Computed values

CsFeSe2 (space group C2/c, No. 15)
functional: r2SCAN+rVV10
maximum local moment m_max: 3.49 μB
net magnetization: 0.00 T
energy change from FM to the most stable non-FM ordering: -390 meV per magnetic atom

BaFe2(PO4)2 (space group P1, No. 1)
functional: r2SCAN+U
maximum local moment m_max: 3.47 μB
net magnetization: 0.00 T
energy change from FM to the most stable non-FM ordering: -8 meV per magnetic atom
measured: BaFe2(PO4)2 (R-3): ordered moment 5 μB (for Fe, powder neutron diffraction)

Co2GaTaS6 (space group I-4m2, No. 119)
functional: r2SCAN+rVV10
remark: the magnetic order is undecided
maximum local moment m_max: 0.44 μB
net magnetization: 0.03 T
absolute DOS spin polarization at E_F: 50 %
energy change from FM to the most stable non-FM ordering: 0.0 meV per magnetic atom

VMo3N4 (space group P63mc, No. 186)
functional: r²SCAN
maximum local moment m_max: 0.91 μB
net magnetization: 0.04 T
absolute DOS spin polarization at E_F: 50 %
energy change from FM to the most stable non-FM ordering: 7 meV per magnetic atom

Sr2YMnO5 (space group Pnma, No. 62)
functional: r2SCAN+U
maximum local moment m_max: 3.23 μB
net magnetization: 0.00 T
energy change from FM to the most stable non-FM ordering: -5 meV per magnetic atom

CuCr5S8 (space group I-4m2)
functional: r²SCAN
maximum local moment m_max: 3.03 μB
net magnetization: 0.71 T
absolute DOS spin polarization at E_F: 100 %
energy change from FM to the most stable non-FM ordering: 37 meV per magnetic atom

Y2CuHfO6 (space group P21/c, No. 14)
functional: r²SCAN
maximum local moment m_max: 0.51 μB
net magnetization: 0.00 T

TlFeO3 (space group R3m, No. 160)
functional: r²SCAN
maximum local moment m_max: 3.70 μB
net magnetization: 0.00 T
energy change from FM to the most stable non-FM ordering: -238 meV per magnetic atom

TaCo3B2 (space group P63/mmc)
functional: r²SCAN
remark: the magnetic order is undecided
maximum local moment m_max: 0.75 μB
net magnetization: 0.12 T
absolute DOS spin polarization at E_F: 22 %
energy change from FM to the most stable non-FM ordering: 3 meV per magnetic atom

VCu2Zn (space group I4/mmm, No. 139)
functional: r²SCAN
maximum local moment m_max: 1.51 μB
net magnetization: 0.00 T
absolute DOS spin polarization at E_F: 0.00 %
energy change from FM to the most stable non-FM ordering: -130 meV per magnetic atom

Mn3Zn2Ge5 (space group Cmcm, No. 63)
functional: r²SCAN
remark: the magnetic order is undecided
maximum local moment m_max: 3.84 μB
net magnetization: 0.44 T
absolute DOS spin polarization at E_F: 5 %
energy change from FM to the most stable non-FM ordering: -1 meV per magnetic atom

Mn3ZnN (space group P21/m, No. 11)
functional: r²SCAN
maximum local moment m_max: 3.31 μB
net magnetization: 0.00 T
absolute DOS spin polarization at E_F: 0.00 %
energy change from FM to the most stable non-FM ordering: -71 meV per magnetic atom
measured: Mn3ZnN (tetragonal): ordered moment 1.03 μB (for Mn, Mn I and II sites, below 140 K)

ErNi2ScO5 (space group Cmcm, No. 63)
functional: r2SCAN+U
remark: 4f moments left out
maximum local moment m_max: 1.68 μB
net magnetization: 0.00 T
energy change from FM to the most stable non-FM ordering: -3 meV per magnetic atom

Ta2Co3Si (space group P63/mmc)
functional: r²SCAN
remark: the magnetic order is undecided
maximum local moment m_max: 0.08 μB
net magnetization: 0.06 T
absolute DOS spin polarization at E_F: 12 %
energy change from FM to the most stable non-FM ordering: 0.0 meV per magnetic atom

Cr25Ge3 (space group P-4m2, No. 115)
functional: r²SCAN
maximum local moment m_max: 2.75 μB
net magnetization: 0.06 T
absolute DOS spin polarization at E_F: 29 %

Ag2OF (space group P-3m1, No. 164)
functional: r²SCAN
remark: the magnetic order is undecided
maximum local moment m_max: 0.27 μB
net magnetization: 0.05 T
absolute DOS spin polarization at E_F: 37 %
energy change from FM to the most stable non-FM ordering: -7 meV per magnetic atom

MnCu2 (space group Pmma, No. 51)
functional: r²SCAN
maximum local moment m_max: 3.68 μB
net magnetization: 0.00 T
absolute DOS spin polarization at E_F: 0.00 %
energy change from FM to the most stable non-FM ordering: -247 meV per magnetic atom

La2VO5 (space group P21/c, No. 14)
functional: r2SCAN+U
remark: the magnetic order is undecided
maximum local moment m_max: 0.75 μB
net magnetization: 0.00 T
energy change from FM to the most stable non-FM ordering: 0.0 meV per magnetic atom

Mn5P2Te2 (space group P-3m1)
functional: r²SCAN
maximum local moment m_max: 4.32 μB
net magnetization: 0.00 T
energy change from FM to the most stable non-FM ordering: -297 meV per magnetic atom

K2Co(SeO3)2 (space group C2/m)
functional: r2SCAN+U
remark: the magnetic order is undecided
maximum local moment m_max: 2.66 μB
net magnetization: 0.19 T
energy change from FM to the most stable non-FM ordering: 0.0 meV per magnetic atom

LaGdO2 (space group R-3m, No. 166)
functional: r²SCAN
maximum local moment m_max: 6.86 μB
net magnetization: 0.00 T
absolute DOS spin polarization at E_F: 0.00 %
energy change from FM to the most stable non-FM ordering: -9 meV per magnetic atom

Co2Fe2VO6(PO4) (space group C2, No. 5)
functional: r2SCAN+U
maximum local moment m_max: 3.95 μB
net magnetization: 0.00 T
energy change from FM to the most stable non-FM ordering: -74 meV per magnetic atom

Fe2PdS4 (space group Cmmm)
functional: r2SCAN+rVV10
maximum local moment m_max: 3.40 μB
net magnetization: 0.19 T
absolute DOS spin polarization at E_F: 16 %
energy change from FM to the most stable non-FM ordering: -255 meV per magnetic atom

GdZrO4 (space group P-1, No. 2)
functional: r²SCAN
maximum local moment m_max: 6.89 μB
net magnetization: 0.02 T
energy change from FM to the most stable non-FM ordering: -4 meV per magnetic atom